1. rubidium manganese bromide (Cmcm, no. 63): r²SCAN+U V/N 30.2 Å3/atom [measured: RbMnBr3 (P63/mmc): volume 31.43 Å³/atom (diffraction)]
2. actinium iodide (P6<sub>3</sub>/m, no. 176): r²SCAN V/N 43.2 Å3/atom
3. W<sub>4</sub>FeSi<sub>2</sub>B (I4/mcm, no. 140): r²SCAN V/N 12.9 Å3/atom
4. Ce1 Mn2 (#227): r²SCAN V/N 19.7 Å3/atom
5. Y<sub>4</sub>Rh<sub>7</sub>Ge<sub>6</sub> (Im-3m, no. 229): r²SCAN V/N 17.2 Å3/atom
6. Ta<sub>2</sub>VGe<sub>6</sub> (C222, no. 21): r²SCAN V/N 15.6 Å3/atom
7. NaAgHfF<sub>6</sub> (P-6, no. 174): r²SCAN V/N 11.9 Å3/atom
8. GdRu4Si3B (P4/nmm): GGA-PBE V/N 14.0 Å3/atom
9. W2ReBC (Cmcm): r²SCAN V/N 11.5 Å3/atom
10. Nowotny–Juza lithium zinc nitride: r²SCAN+rVV10 V/N 9.5 Å3/atom [measured: volume 9.67 Å³/atom (diffraction)]
11. PbHfF<sub>6</sub> (Fm-3m, no. 225): r²SCAN V/N 22.2 Å3/atom
12. NaLiSiN<sub>2</sub> (Ima2, no. 46): HSE V/N 12.8 Å3/atom
13. Nd<sub>3</sub>TmO<sub>6</sub> (P3m1, no. 156): r²SCAN V/N 14.8 Å3/atom
14. CaCo<sub>2</sub> (P6<sub>3</sub>/mmc, no. 194): r²SCAN V/N 15.8 Å3/atom
15. Ba<sub>2</sub>SrPb<sub>2</sub>O<sub>7</sub> (Cc, no. 9): r²SCAN V/N 16.5 Å3/atom
16. rhodium oxyhydroxide (P2<sub>1</sub>2<sub>1</sub>2<sub>1</sub>, no. 19), without spin polarization: r²SCAN V/N 8.2 Å3/atom
17. Na<sub>2</sub>CuCoF<sub>6</sub> (P1, no. 1): r²SCAN V/N 12.0 Å3/atom
18. MnNbF<sub>8</sub> (Cmmm, no. 65): r²SCAN+U+rVV10 V/N 12.3 Å3/atom
19. platinum difluoride (Immm, no. 71): r²SCAN+rVV10 V/N 12.5 Å3/atom
20. LuY2P3 (P-3m1): r²SCAN V/N 22.3 Å3/atom
21. FeTiF<sub>7</sub> (Imma, no. 74): r²SCAN+U V/N 14.5 Å3/atom
22. ZrOs<sub>3</sub>B<sub>2</sub> (P6/mmm, no. 191): GGA-PBE V/N 13.0 Å3/atom
23. Sr<sub>2</sub>Fe<sub>2</sub>O<sub>5</sub> (Cmmm, no. 65): r²SCAN+U V/N 13.0 Å3/atom [measured: Sr2Fe2O5 (Ima2): volume 13.57 Å³/atom (diffraction)]
24. La<sub>2</sub>AcAu<sub>3</sub>Sb<sub>4</sub> (I-42d, no. 122): r²SCAN+rVV10 V/N 26.8 Å3/atom
25. manganese tellurite (Pnma, no. 62): r²SCAN+U V/N 13.1 Å3/atom
26. Tl<sub>2</sub>HgSnSe<sub>4</sub> (I-42m, no. 121): HSE06+D3 V/N 26.6 Å3/atom
27. CsAgCl<sub>3</sub> (I4/mmm, no. 139): r²SCANh V/N 28.6 Å3/atom [measured: volume 28.23 Å³/atom (diffraction)]
28. LiTl<sub>3</sub>F<sub>6</sub> (Fm-3m, no. 225): HSE V/N 15.9 Å3/atom
29. ThFe<sub>2</sub>P<sub>2</sub> (P4/nmm, no. 129), without spin polarization: r²SCAN V/N 14.6 Å3/atom
30. BiBeCl<sub>5</sub> (Cmcm, no. 63): r²SCAN+rVV10 V/N 27.0 Å3/atom
31. Sr(O2)2 (I4/mcm): r²SCAN V/N 15.4 Å3/atom
32. NiMn<sub>2</sub>F<sub>6</sub> (P2, no. 3): r²SCAN+U V/N 12.2 Å3/atom